Calculated properties

According to MACE-MPA-0 (machine-learned potential), triclinic YScTa2O8 [P1, #1] has a volume per atom of 11.8 A^3/atom.
According to GFN1-xTB (tight binding), trigonal Al6AsP5 [P31m, #157] has a volume per atom of 21.4 A^3/atom.
At the rigid-ion Morse (force field) level, monoclinic Mg2SnGeO6 [Cm, #8] shows a volume per atom of 11.9 A^3/atom.
According to SevenNet-0 (machine-learned potential), trigonal Cu2Al3 [P-3m1, #164] has a volume per atom of 14.9 A^3/atom.
At the GGA-PBEsol level, CoPd [Pmmm] shows a volume per atom of 12.7 A^3/atom.
At the LDA level, wurtzite InAs [P63mc] shows a volume per atom of 27.2 A^3/atom. In experiments on InAs (F-43m), the volume is 27.79 Å³/atom (diffraction).
At the GFN1-xTB (tight binding) level, InGaN2 [R3m] shows a volume per atom of 14.9 A^3/atom.
According to GGA-PBE, AlSb (aluminum antimonide) has a volume per atom of 30.3 A^3/atom. In the lab, AlSb (F-43m) shows a volume of 28.86 Å³/atom (diffraction).
At the GGA-PBE level, SnSi4C5 [Imm2] shows a volume per atom of 11.5 A^3/atom.
According to r2SCAN+rVV10, Ga2Te2S [Cc] has a volume per atom of 28.7 A^3/atom.
At the GGA-PBEsol level, orthorhombic Hf4TlSn2 [Cmmm, #65] shows a volume per atom of 21.5 A^3/atom.
At the r²SCAN level, CaSn3Se4 [Pm-3m] shows a volume per atom of 27.1 A^3/atom.
According to MEAM (force field), MgAl [R-3m] has a volume per atom of 19.9 A^3/atom.
At the GGA-PBE level, rhombohedral Sn2S3Se [R-3m, #166] shows a volume per atom of 25.6 A^3/atom.
According to GGA-PBE, InSn3 [I4/mmm] has a volume per atom of 27.9 A^3/atom.
According to rev-vdW-DF2, monoclinic Pt2SSe3 [P2/m, #10] has a volume per atom of 20.2 A^3/atom.